Computed values

DFT-PBEsol gives wurtzite zinc oxide ([11-20] axis strained uniaxially by -0.5%) a cell volume per atom of 11.8 Å3/atom. Measurements on unstrained ZnO (P63mc) find a volume of 11.90 Å³/atom (293 K, diffraction). PBEsol+U gives ordered Mg0.5Zn0.5Se0.5Te0.5 in Pmm2 (under biaxial strain of +1.5% in the (001) plane) a lowest optical-branch frequency at the BZ center (negative for an imaginary mode) of 53.64 cm⁻¹. PBE+D3(BJ) gives 1T-platinum diselenide in P-3m1 ([0001] axis strained uniaxially by -1%) (remark: without LO-TO splitting) a highest phonon wavenumber at q = 0 (without LO–TO splitting) of 216 cm⁻¹. HSE06@PBE predicts that K4GaTaCl12 in R-3m has a calculated bandgap of 2.98 eV. MACE-MPA-0 (machine-learned potential) predicts that AlFe2Mo in I4/mmm (under biaxial strain of +2.25% in the (001) plane) has a cell volume per atom of 12.8 Å3/atom. MACE-MPA-0 (machine-learned potential) predicts that GeSi6 in R3m (under biaxial strain of +2% in the (0001) plane) has a strain energy of 9.458 meV/atom and an average in-plane normal stress (+ tensile, − compressive) of 3.514 GPa. DFT-PBEsol gives Sc3BSn in Pm-3m (using the Sc3BPb cell parameters) (remark: without LO-TO splitting) a highest phonon wavenumber at q = 0 (without LO–TO splitting) of 484 cm⁻¹. DFT (LDA) predicts that ordered BaZr0.5Hf0.5O3 in P4/mmm has a conduction-band effective mass of 0.45 m0. MACE-MPA-0 (machine-learned potential) gives CuNdLaO4 in I4mm ([110] axis strained uniaxially by -0.8%) a strain energy of 0.679 meV/atom and a tension-positive uniaxial stress of -1.907 GPa. DFT-r2SCAN gives ordered In0.75Ga0.25Te0.5Se0.5 in F222 ([001] axis strained uniaxially by -2%) a strain energy of 1.441 meV/atom and a tension-positive uniaxial stress of -0.745 GPa. DFT (LDA) gives Si2N2O in Cmc21 (+2% uniaxial strain along [100]) a lowest optical-branch frequency at the BZ center (negative for an imaginary mode) of 182.7 cm⁻¹. WC predicts that Cs3BiCl6 (cesium hexachlorobismuthate(III)) in Fm-3m has a calculated min. direct gap of 3.853 eV. DFT-PBEsol predicts that 4H-barium ruthenate in P6_3/mmc (under biaxial strain of +3% in the (0001) plane) has a calculated bandgap of 0.00 eV. PBE+U predicts that Co3DyB4O12 in R32 has a cell volume per atom of 9.2 Å3/atom. PBEsol+D3(BJ) gives BaI2 (barium iodide) in P-3m1 a relative total energy (Pnma phase taken as zero) of 140.9 meV/atom. HSE06@PBE predicts that calcite-type gallium borate in R-3c ([1-100] axis strained uniaxially by -0.5%) has a calculated min. direct gap of 6.067 eV. SevenNet-0 (machine-learned potential) predicts that NaH6SO6F in R3 has an arithmetic mean of the Voigt and Reuss shear moduli of 15.25 GPa, an aggregate Young's modulus Y (VRH) of 41.16 GPa, an elastic stiffness constant C11 of 67.91 GPa, an elastic stiffness constant C12 of 29.61 GPa, an elastic stiffness constant C13 of 36.79 GPa and an elastic stiffness constant C33 of 68.54 GPa. DFT-PBE predicts that LaAlO3 in I4/mcm (+3% uniaxial strain along [001]) has a cell volume per atom of 11.3 Å3/atom. As measured, unstrained LaAlO3 (Pm-3m) has a volume of 11.08 Å³/atom (diffraction). DFT-PBEsol gives FeBi2ScO6 in R3 (under biaxial strain of +0.75% in the (0001) plane) (remark: not the ground state) a max. atomic spin moment m_s of 3.685 Bohr magnetons, a strain energy of 1.251 meV/atom and an average in-plane normal stress (+ tensile, − compressive) of 2.133 GPa. PW91 predicts that Nb3Hf2N5 in R-3m (using the Hf2Zr3N5 cell parameters) (remark: doubtful) has an electronic density of states near the Fermi level (within about 0.2 eV) of 0.427 states/eV per atom. DFT-PBEsol predicts that NbHfN2 in P-6m2 has an electronic density of states near the Fermi level (within about 0.2 eV) of 0.337 states/eV per atom, an average band velocity magnitude at E_F of 4.705 10⁵ m/s, an arithmetic mean of the Voigt and Reuss shear moduli of 174.5 GPa, an aggregate Young's modulus Y (VRH) of 439.8 GPa, an elastic stiffness constant C11 of 559.1 GPa and an elastic stiffness constant C12 of 190.1 GPa. MACE-MPA-0 (machine-learned potential) gives ordered ScGa0.5Al0.5O3 in P-6m2 ([11-20] axis strained uniaxially by +1.2%) a cell volume per atom of 11.0 Å3/atom. DFT-PBE gives NiRuSi4 in R-3m (remark: doubtful: it includes the strain energy of another functional's geometry) a heat of formation of -0.32 eV per atom. rigid-ion Morse (force field) gives ZnSnO3 in C2/m an arithmetic mean of the Voigt and Reuss shear moduli of 55.35 GPa, an aggregate Young's modulus Y (VRH) of 147.8 GPa, a Hill-averaged Poisson ratio of 0.335, an aggregate compressional wave velocity V_P of 5.926 km s⁻¹, a polycrystalline transverse sound velocity of 2.950 km s⁻¹ and a Debye temperature derived from elastic moduli of 429.1 K. DFT-PBEsol gives FeNi in C2/m (+1.5% (001) biaxial strain, out-of-plane dimension fixed) a mean distance to the closest neighbouring atom of 2.453 Å, a minimum distance from Fe to its nearest neighbors of 2.453 Å and a distance from iron to the furthest atom in its first coordination sphere of 2.569 Å. PET-OMat-S (machine-learned potential) predicts that GaCd3N in Pm-3m has a cell volume per atom of 20.2 Å3/atom. HSEsol predicts that LaSb5O12 in R-3m has a calculated bandgap of 4.40 eV. DFT-PBEsol predicts that Co (cobalt) in Fm-3m has a cell volume per atom of 10.5 Å3/atom. Measurements on Co (Fm-3m) find a volume of 11.13 Å³/atom (diffraction). DFT-PBEsol gives iron phosphate-II (remark: not the ground state) a cell volume per atom of 10.8 Å3/atom. In the lab, FePO4 (P3121) shows a volume of 13.73 Å³/atom (diffraction). PBE+U gives VTiBa2O6 in P4/mmm a total magnetic moment per atom of 0.10 μ_B/atom. PBE+D3(BJ) predicts that GaTlSSe in P-6m2 ([1-100] axis strained uniaxially by +2%) has a cell parameter a of 3.942 Å, a c of 15.78 Å, a calculated density of 6.101 g/cm³, a mean distance to the closest neighbouring atom of 2.538 Å, a minimum distance from Se to its nearest neighbors of 2.511 Å and a distance from selenium to the furthest atom in its first coordination sphere of 2.530 Å. DFT (LDA) gives MnPt5Ni6 in P4/mmm an electronic density of states near the Fermi level (within about 0.4 eV) of 1.575 states/eV per atom, a DOS spin polarization near E_F of -21.19 % and a max. atomic spin moment m_s of 3.318 Bohr magnetons.